First-principles data

Q: What does r²SCAN+rVV10 give for the rubidium tin iodide RbSnI3 (space group R3c, #161)?
A: The atomic volume is 45.0 Å³ per atom.
As measured, RbSnI3 (Pnma) has a volume of 41.84 Å³/atom (diffraction).

Q: What does r²SCAN+D4 give for the lithium lutetium carbide LiLuC (space group F-43m, #216)?
A: The magnetic moment per atom is 0.00 Bohr magnetons per atom.

Task: estimate the r²SCAN+rVV10 result for ordered MgSe0.75S0.25 (space group R3m, #160).
Answer: mass density 3.03 g/cm3, E_compound − E_competing phases 40 meV atom⁻¹ and atomization energy per atom 3.80 eV per atom

Q: What does HSE06+D3 give for the sodium tin phosphide NaSnP (space group R3m, #160)?
A: The calculated band gap Eg is 0.97 eV.
In experiments on NaSnP (P63mc), the band gap is 0.95 eV (powder, diffuse reflectance).

Q: What does r²SCAN give for AsHMgSr (space group P3m1, #156)?
A: The high-frequency dielectric constant ε∞ is 6.91, the minimum optical phonon frequency at q = 0 is 99 cm-1, the highest zone-centre vibrational frequency including the LO shift is 1109 cm-1 and the average polar-mode frequency ⟨ω⟩ is 123 cm-1.

Q: What does r²SCAN give for AsCuMgPSc (space group P3m1, #156)?
A: The static εr is 25.7.

Q: What does HSE06 give for the potassium palladium chloride K2PdCl4 (space group P4/mmm, #123)?
A: The calculated band gap Eg is 3.09 eV.
Measurements on it find an optical gap of 1.83 eV (single crystal, 8 K, optical absorption).

Task: estimate the DD-r²SCANH with spin-orbit coupling result for YSeCl (space group Pmmn).
Answer: calculated band gap Eg 3.94 eV